(041)-oriented BeRhMg2B5 surface (Pbam, orthorhombic) | r2SCAN | surface energy 1.6 J/m²
Au2V2TiC2 (R-3m, rhombohedral) | r2SCAN | bulk modulus 186 GPa
Ni5Ge4Si (P21/c, monoclinic) | r2SCAN | volume 13 Å³ per atom
(001)-oriented IrRuSbTeS2 surface (P21, monoclinic) | r2SCAN+rVV10 | ionization potential 5.0 eV
LiLa2FeO6 (Pmna) | r2SCAN+U | formation energy -2.6 eV per atom
AlZn8Cu15PbSi7Te32 (P1, triclinic) | HSEsol | net magnetic moment 0.0 μB per atom
NaBiF6 (sodium hexafluorobismuthate) (R-3, rhombohedral) | HSEsol | formation energy -2.2 eV per atom
SnCdLi2Te4 (Pmn21, orthorhombic) | HSE06 | computed band gap 1.8 eV
Sn8Cd7Cu16EuTe24S8 (Cm, monoclinic) | r2SCAN+rVV10 | volume 27 Å³ per atom
(310)-oriented V26Zr surface (Im-3m, cubic) | r2SCAN | work function 3.7 eV
Cu12K3RbSe8 (P-3m1, trigonal) | HSE06 | computed band gap 2.2 eV
SrRh6As4 (P-6m2) | LDA | shear modulus 74 GPa | Young's modulus 197 GPa
Ti6Sc2Co2Sr15O35 (P-1, triclinic) | HSE06 | computed band gap 1.7 eV
KNaMgSnSe4 (P2/c) | r2SCAN+rVV10 | net magnetic moment 0.0 μB per atom
SnSrSe2 (R-3m, rhombohedral) | DD-r2SCANH with spin-orbit coupling | excess of the least direct gap over the band gap by DD-r2SCANH 0.00 eV
NbHf4C4N (I4/m, tetragonal) | r2SCAN | volume 12 Å³ per atom
half-Heusler MgLiAs | G₀W₀@r2SCAN (with r2SCAN's spin-orbit coupling added) | computed least direct gap by G0W0 with spin-orbit coupling 2.95 eV | computed excess of the least direct gap over the band gap by G0W0 with spin-orbit coupling 0.50 eV
(100)-oriented W2ZnLa5SrO13Cl5 surface (P-1, triclinic) | r2SCAN | adsorption energy of whole H2 in r2SCAN -0.12 eV
AgSrBa2AsTe2 (P63/mmc, hexagonal) | r2SCAN+rVV10 | bulk modulus 41 GPa
RhLa5Te4 (P63/mmc, hexagonal) | r2SCAN+rVV10 | formation energy -1.5 eV per atom
IrLaSe3 (Pnma, orthorhombic) | r2SCAN | bulk modulus 88 GPa
PbTiGe4O12 (P-31m) | r2SCAN+rVV10 | shear modulus 120 GPa | Young's modulus 304 GPa
Y2O3 (P42/nmc) | r2SCAN | volume 15 Å³ per atom [experimental value: Y2O3 (Ia-3): volume 14.81 Å³/atom (diffraction)]
MoSn5Cd6Cu12Te17Se6Br (P1, triclinic) | r2SCAN+rVV10 | formation energy -0.3 eV per atom
VCuTl2Se4 (C2/c, monoclinic) | r2SCAN+rVV10 | density 6.69 g/cm³ | cohesive energy 3.68 eV/atom
Tl5Bi3O (I4/mcm), (110) surface | r2SCAN+rVV10 | surface energy 0.3 J/m²
RuC2O2I2 (P-1, triclinic) | r2SCAN+rVV10 | formation energy -0.7 eV per atom
PtCuZnGa (F-43m) | r2SCAN+rVV10 | net magnetic moment 0.0 μB per atom
Bi2Ni (P63/mmc, hexagonal) | OFR2 | density 11.01 g/cm³ | states at Fermi level 0.61 per eV per atom
dolomite-type SrSnB2O6 | r2SCAN | density 4.51 g/cm³ | energy above competing phases -17 meV/atom | cohesive energy 6.07 eV/atom
Rb4Nb9O16 (Fmm2), (100) surface | r2SCAN | work function 2.2 eV
BiPd2IrSbTe (Pnma, orthorhombic) | PBEsol | density 11.48 g/cm³ | energy above competing phases 96 meV/atom | states at Fermi level 0.35 per eV per atom